Computed values

Co3Pd3In2Sn2 (Pmm2), on the lattice of Co3Pd3In2Bi2 | revPBE | total magnetic moment per atom 0.33 Bohr magnetons per atom
tetragonal Bi2MnSr (No. 119), +0.75% [110] uniaxial strain | DFT-r2SCAN | largest atomic spin magnetic moment 4.097 μ_B; vs experiment: unstrained Bi2MnSr (I4/mmm): ordered moment 3.75 μB (single crystal, for Mn, 10 K, single-crystal neutron diffraction)
cubic YNaCs2Cl6 (No. 225), cell parameters taken from Cs2NaLaCl6 | DFT-r2SCAN | calculated bandgap 5.70 eV
rhombohedral In2TeSe (No. 160) | PET-OMAD-S+D3(BJ) (machine-learned potential) | frequency of the lowest Γ-point optical mode (negative values denote imaginary frequencies) 34.56 1/cm
alpha-Si3N4 | PBE+D3 (remark: doubtful) | direction-averaged hole mass mh (harmonic mean) 1.392 mₑ
trigonal TiTa2C3 (No. 164) | revPBE | D(E) averaged from about 0.2 eV below to about 0.2 eV above EF 0.324 states/eV per atom
TlGaTeSe (Ama2) | DFT-PBE (remark: doubtful: the gap is so narrow that the bands may be inverted) | electron effective mass 0.40 mₑ
hexagonal Ni2AsBr (No. 187), pressure: 10 GPa | DFT-PBEsol | a-axis length 3.515 Å | cell length c 5.377 Å | ρ 7.855 g/cm³ | average nearest-neighbour interatomic distance 2.399 Å
GeSi3 (Cm), +0.75% uniaxial strain along [100] | MACE-MPA-0 (machine-learned potential) | volume 21.2 Å3/atom
cubic InTa4Te4Se4 (No. 216) | WC (remark: doubtful: the average over energy may be far from the value at the Fermi level itself, and can even change the other way) | D(E) averaged from about 0.4 eV below to about 0.4 eV above EF 0.604 states/eV per atom
trigonal Se (No. 152) | DFT (LDA) | elastic constant C33 118.5 GPa | elastic constant C44 47.93 GPa | Poisson's ratio νH in the Hill approximation 0.234; vs experiment: C33 74.1 GPa, C44 14.9 GPa (hexagonal, single crystal, 300 K), Poisson's ratio 0.27 (from measured elastic constants, ultrasonic)
monoclinic Ti2SrBaO6 (No. 6), -1.5% [100] uniaxial strain | PET-OMAD-S (machine-learned potential) | strain energy Es 0.782 meV/atom | stress along the uniaxial loading direction (positive for tension) -1.576 GPa